Calculated properties

crystal; space group; system; functional; remark; result; expt.
Cd-Pt-Sn compound CdPtSn; F-43m; with the lattice vectors of MgPtSn; HSE06; -; "density of states within about 0.2 eV of the Fermi level 0.329 states/eV per atom; mean Fermi velocity 12.92 10⁵ m/s; shear modulus (Hill average) 27.98 GPa; Young's modulus (Hill average) 78.37 GPa; elastic constant C11 166.6 GPa; elastic constant C12 113.7 GPa"; -
MnPdN2; I-42d; -; PBEsol; -; volume 11 Å³/atom; -
barium lead bromide BaPbBr; R-3m; -; rev-vdW-DF2; -; volume 37 Å³/atom; -
Ba3Au2Zn2P4; P-3m1; at 2 GPa; HSE06; -; computed band gap 0.0 eV; -
Mg2GdAg; I4/mmm; -; PBEsol; -; energy of formation -0.1 eV/atom; -
strontium scandium niobium oxide Sr2ScNbO6; I4/m; -; r2SCAN; -; volume 13 Å³/atom; -
HfTa2SiC4; P3m1; -; LAK; -; density of states within about 0.2 eV of the Fermi level 0.486 states/eV per atom; -
zirconium chromium antimonide Zr6CrSb2; P-62m; -1% uniaxial deformation along [1-100]; HSE06; -; volume 21 Å³/atom; -
Ta3Nb4C2N5; R3m; at 8 GPa; PBEsol; -; density of states within about 0.4 eV of the Fermi level 0.382 states/eV per atom; -
Nb3TeI7; P3m1; -; LDA; doubtful; hole mass (harmonic mean over directions) 2.413 m_e; -
Sc-Mn-Ga compound Sc2MnGa; P4/mmm; -; PBEsol; -; net moment 0.3 μB/atom; -
InAl5P2As4; P3m1; -; HSE06; -; "computed smallest direct gap 2.018 eV; median energy of the optical transitions 5.390 eV"; -
zirconium platinum silicide ZrPtSi; Pnma; -; PBEsol; -; volume 16 Å³/atom; volume = 16.17 Å³/atom (295 K, diffraction)
Mn-V-Cr-Ru compound Mn2V2Cr3Ru; Pmmm; -; rMS-RPBEl; doubtful; "density of states within about 0.2 eV of the Fermi level 0.432 states/eV per atom; spin polarisation near the Fermi level 61.65 %; largest spin moment on one atom 3.246 μB"; -
Ca6AlSnO2; Fm-3m; -; MGGAC; -; density of states within about 0.2 eV of the Fermi level 0.554 states/eV per atom; -
Ga2Al4P5As; P3m1; -4.5% biaxial strain in the (0001) plane, other dimensions held; DD-RSH-CAM; -; "computed smallest direct gap 2.845 eV; median energy of the optical transitions 5.817 eV"; -